First-principles data

Task: estimate the PBEsol result for Co7Fe2Si3 (space group Immm).
Answer: Poisson's ratio (Voigt–Reuss–Hill average) 0.381, longitudinal sound speed in the polycrystalline material 6.211 km/s, polycrystalline transverse sound velocity 2.719 km/s and elastic Debye temperature θD 416.2 K

Task: estimate the vdW-DF-cx result for C15 Ir2La.
Answer: volume 18.7 Å³/atom
In experiments on Ir2La (Fd-3m), the volume is 18.92 Å³/atom (diffraction).

Q: What does HISS give for a (100) slab of Bi2CuU (space group P4/nmm) (slab thickness = 6.8 Å) (remark: not the ground state)?
A: The electron work function is 4.13 eV.

Q: What does LDA give for a (110) slab of In5YCa4 (space group P4/mmm) (slab thickness = 8.0 Å) (remark: doubtful)?
A: The density of states N(E) averaged over approximately EF ± 0.2 eV is 0.800 states/eV per atom.

Q: What does HISS give for Pb at the Sc position in a sheet of Sc2Se3 (scandium sesquiselenide) (1 out of 14) (remark: doubtful)?
A: The ionization potential (IP) is 7.04 eV.

Task: estimate the PET-OMat-S (machine-learned potential) result for Cr at the Fe position (next to 4 Fe, 2 Pd and 6 Pt) in PdPt4Fe5 (space group P2/m) (1 out of 20).
Answer: ΔE_sub 0.14 eV

Q: What does HSE06 give for Zn6Hg3CdS10 (space group Pm) (remark: doubtful: it includes the strain energy of another functional's geometry)?
A: The enthalpy of mixing ΔH_mix from the R3m end members Hg2Zn3S5 and Cd2Zn3S5 is -0.377 meV/atom.

Task: estimate the optB88-vdW result for a neutral Nb antisite on the Mo site (site 4 of 4) in Mo15Nb (space group Pm-3m) (32-atom supercell).
Answer: density of states N(E) averaged over approximately EF ± 0.4 eV 0.602 states/eV per atom

Task: estimate the LDA result for the (110) surface of Y2SbTe (space group P4/mmm) (12.2 Å film) (remark: doubtful).
Answer: density of states N(E) averaged over approximately EF ± 0.2 eV 0.350 states/eV per atom

Q: What does r2SCAN give for Pb substituting for Mo in β-MoGe2 (space group I4/mmm) (20% Pb)?
A: The unit-cell parameter a is 3.465 Å, the c-axis length is 8.371 Å, the average nearest-neighbor distance at the 10-coordinate dopant site is 3.006 Å and the ΔV_atom/V_atom is 11.37 %.

Task: estimate the HSE06 result for a neutral Sn-on-Ti antisite (next to 4 S and 2 Se) in a sheet of TiSnS3Se (36-atom cell) (remark: doubtful).
Answer: ionization potential (IP) 6.53 eV

Q: What does r2SCAN give for a (110) slab of YMg5Ba4 (space group P4/mmm) (slab thickness = 5.8 Å)?
A: The electron work function is 2.51 eV.

Task: estimate the PBEsol result for a (110) slab of IrFe4 (space group I4/m) (slab thickness = 4.6 Å).
Answer: density of states N(E) averaged over approximately EF ± 0.2 eV 1.082 states/eV per atom, spin polarization near EF -35.44 % and max. atomic spin moment ms 2.909 μ_B

Task: estimate the rVV10 result for As at the Te position (9-fold site) in SnWS2Te2 (space group Cm) (1 out of 12).
Answer: density of states N(E) averaged over approximately EF ± 0.4 eV 0.452 states/eV per atom

Q: What does r2SCAN give for the (11-20) surface of CaIn2Ge2 (space group P-3m1) (6.6 Å film)?
A: The surface energy σ is 0.75 J m⁻².

Q: What does TASK give for Mo at the Ga position in delafossite copper(I) gallium oxide (25% Mo doping)?
A: The total spin moment ms of the cell is 3 μ_B and the max. atomic spin moment ms is 2.551 μ_B.

Q: What does r2SCAN give for the (110) surface of NpTe (space group Fm-3m) (10.8 Å film) (remark: doubtful)?
A: The spin polarization near EF is 56.58 %.

Task: estimate the HSE06 result for a neutral vacant Te site (site 3 of 4) in HgCd2SeTe2 (space group P3m1) (36-atom cell, μi = μi(pure element)) (remark: doubtful: it includes the strain energy of another functional's geometry).
Answer: defect formation energy 1.51 eV

Q: What does MACE-MPA-0 (machine-learned potential) give for Li at the Cu position in In4CuAg (space group Fmmm) (1 out of 4)?
A: The ΔE_sub is -0.53 eV.

Q: What does HSE06 give for a (110) slab of Ag2PdY3 (space group P4/mmm) (slab thickness = 10.0 Å)?
A: The electron work function is 3.20 eV.

Q: What does PBEsol give for a neutral N antisite on the Zn site in ZnTi3N (space group P6_3/mmc) (30-atom supercell)?
A: The density of states N(E) averaged over approximately EF ± 0.4 eV is 0.580 states/eV per atom.

Q: What does PBEsol give for Zn3Cu2Pt (space group P-3m1) (remark: doubtful)?
A: The density of states N(E) averaged over approximately EF ± 0.4 eV is 0.286 states/eV per atom.

Task: estimate the PBEsol result for a neutral vacant N site (next to 3 Hf and 3 Zr) in MoZrHfN3 (space group P6_3mc) (48-atom cell, μi = μi(pure element)).
Answer: defect formation energy 3.81 eV

Task: estimate the HISS result for Pd at the Ni position in Al6Ni2Co3Rh (space group Fmmm) (1 out of 4).
Answer: density of states N(E) averaged over approximately EF ± 0.4 eV 0.195 states/eV per atom and max. atomic spin moment ms 1.605 μ_B

Q: What does PBEsol+SOC give for Bi at the Ir position (site 2 of 2) in Ir3Fe (space group P4/mmm) (1 out of 24) (remark: doubtful)?
A: The total spin moment ms of the cell is 0.262 μ_B.

Q: What does PBEsol give for the (100) surface of Mg4RhCu (space group I422) (12.6 Å film)?
A: The calculated Eg is 0.00 eV.

Task: estimate the PBEsol result for a neutral vacant Si site in Ti2ZrSiO8 (space group Cmmm) (48-atom cell, μi = μi(pure element)).
Answer: defect formation energy 13.21 eV

Q: What does r2SCAN give for La substituting for Ta in C15 TaCo2 (space group Fd-3m) (1 in 8) (remark: doubtful)?
A: The ΔE_sub is 2.21 eV.

Q: What does HSE06 give for a (10-10) slab of Sn2Al3PtCa3 (space group P-62m) (slab thickness = 18.8 Å)?
A: The electron work function is 3.36 eV.

Task: estimate the LDA result for a neutral vacant Co site in a sheet of PtCoSe4 (36-atom cell, μi = μi(pure element)) (remark: doubtful: it includes the strain energy of another functional's geometry).
Answer: defect formation energy 2.59 eV

Q: What does PBEsol give for Cu2CdGeSe4 (copper cadmium germanium selenide) (space group Pmn2_1)?
A: The heat of formation is -0.31 eV atom⁻¹.

Task: estimate the r2SCAN result for SnZn2Sc2 (space group C2/m).
Answer: calculated Eg 0.00 eV